Task: estimate the MACE-MPA-0 (machine-learned potential) result for WNi₃ (I4/mmm) (pressure: 5 GPa) (remark: without LO-TO splitting).
Answer: top zone-centre optical mode 245 cm-1

Task: estimate the rigid-ion Morse (force field) result for BaNi₂Sn₂O₇ (I4/mmm) (remark: not the ground state; without LO-TO splitting).
Answer: top zone-centre optical mode 720 cm-1

Task: estimate the DFT-PBEsol result for Ag2Al (I4/mmm) (remark: without LO-TO splitting).
Answer: top zone-centre optical mode 214 cm-1

Q: What does DFT-PBEsol give for Ti₄CN₂O (P2/m) (remark: without LO-TO splitting)?
A: The top zone-centre optical mode is 685 cm-1.

Task: estimate the DFT (LDA) result for InAl₂AsBi₂ (P3m1) (remark: without LO-TO splitting).
Answer: top zone-centre optical mode 307 cm-1

Q: What does hybrid DFT (HSE06) give for Ba₂InO₃F (P4/nmm) (remark: without LO-TO splitting)?
A: The top zone-centre optical mode is 579 cm-1.

Q: What does HSE12s give for LaPtGe3 (I4mm) (remark: without LO-TO splitting)?
A: The top zone-centre optical mode is 244 cm-1.

Q: What does DFT-PBEsol give for VTaC (P2₁/m) (remark: without LO-TO splitting)?
A: The top zone-centre optical mode is 711 cm-1.

Task: estimate the DFT (LDA) result for In₂Ga₂As₃Sb (P3m1) (+1.6% axial strain in the [11̄00] direction) (remark: without LO-TO splitting).
Answer: top zone-centre optical mode 252 cm-1

Task: estimate the hybrid DFT (HSE06) result for Cd₂MnS₃ (P6₃mc) (with the lattice vectors of Cd₂ZnS₃) (remark: without LO-TO splitting).
Answer: top zone-centre optical mode 341 cm-1

Task: estimate the DFT (r2SCAN) result for ordered Mg₀.₂₅Cd₀.₇₅Se (P3m1) (remark: without LO-TO splitting).
Answer: top zone-centre optical mode 292 cm-1

Task: estimate the PET-OMAD-S (machine-learned potential) result for CdInPSe (R3m) (remark: without LO-TO splitting).
Answer: top zone-centre optical mode 301 cm-1

Q: What does DFT (LDA) give for MgSnF₆ (Fm3̄m) (remark: without LO-TO splitting)?
A: The top zone-centre optical mode is 668 cm-1.

Task: estimate the DFT (r2SCAN) result for hexagonal WSi₂ (+0.8% axial strain in the [112̄0] direction) (remark: without LO-TO splitting).
Answer: top zone-centre optical mode 423 cm-1
Measurements on WSi2 (I4/mmm) find a highest zone-centre phonon of 450 cm⁻¹ (film, Raman scattering).

Task: estimate the MACE-MPA-0 (machine-learned potential) result for Sr₂PtAl (R3m) (-1% axial strain in the [112̄0] direction) (remark: without LO-TO splitting).
Answer: top zone-centre optical mode 275 cm-1

Q: What does DFT (r2SCAN) give for ordered In₀.₇₅Ga₀.₂₅As (Pmm2) (remark: without LO-TO splitting)?
A: The top zone-centre optical mode is 245 cm-1.

Task: estimate the hybrid DFT (HSE06) result for Ti2Ir (I4/mmm) (remark: without LO-TO splitting).
Answer: top zone-centre optical mode 394 cm-1

Task: estimate the r2SCAN+D3(BJ) result for Pt₃SeS₃Te₂ (P3m1) ((0001) biaxial strain, ε = +2.4%) (remark: without LO-TO splitting).
Answer: top zone-centre optical mode 296 cm-1

Q: What does DFT-PBEsol give for MgLa₃O (Pm3̄m) (remark: without LO-TO splitting)?
A: The top zone-centre optical mode is 342 cm-1.

Task: estimate the DFT-PBEsol result for Na₃GaP₂O₈ (C2/m) (remark: without LO-TO splitting).
Answer: top zone-centre optical mode 1156 cm-1

Q: What does PET-OMat-S (machine-learned potential) give for Ca2RhCuGa (Imm2) (at 2 GPa) (remark: without LO-TO splitting)?
A: The top zone-centre optical mode is 227 cm-1.

Task: estimate the hybrid DFT (HSE06) result for Fe3Ge (Fm-3m) (remark: without LO-TO splitting).
Answer: top zone-centre optical mode 300 cm-1

Q: What does DFT (r2SCAN) give for In₂STe₂ (Imm2) (remark: without LO-TO splitting)?
A: The top zone-centre optical mode is 332 cm-1.

Task: estimate the DFT (r2SCAN) result for Au₂HgGeS₂Te₂ (C2) (remark: without LO-TO splitting).
Answer: top zone-centre optical mode 348 cm-1

Q: What does DFT (r2SCAN) give for Li₃AgBr₃I (Cm) (remark: without LO-TO splitting)?
A: The top zone-centre optical mode is 337 cm-1.

Q: What does DFT (r2SCAN) give for ZnAgRhH₆ (F4̄3m) (remark: without LO-TO splitting)?
A: The top zone-centre optical mode is 2028 cm-1.

Q: What does DFT (r2SCAN) give for Nb₆Pt₃CuNi₂ (C2/m) (remark: without LO-TO splitting)?
A: The top zone-centre optical mode is 267 cm-1.

Task: estimate the DFT-PBEsol result for B2PAs (Pmc21) (+2.4% biaxial strain in the (001) plane, other dimensions held) (remark: without LO-TO splitting).
Answer: top zone-centre optical mode 742 cm-1

Task: estimate the SevenNet-l3i5 (machine-learned potential) result for PtPd₆Cu (Fm3̄m) (remark: without LO-TO splitting).
Answer: top zone-centre optical mode 198 cm-1

Q: What does DFT (r2SCAN) give for MoPt4 (I4/m) (-1% biaxial strain in the (001) plane) (remark: without LO-TO splitting)?
A: The top zone-centre optical mode is 175 cm-1.

Q: What does DFT-PBEsol give for Sr₄Sb₂O (I4mm) (+2% axial strain in the [001] direction) (remark: without LO-TO splitting)?
A: The top zone-centre optical mode is 292 cm-1.

Task: estimate the HISS result for Hf₂Ti₂Al₃ (P6/mmm) (remark: without LO-TO splitting).
Answer: top zone-centre optical mode 479 cm-1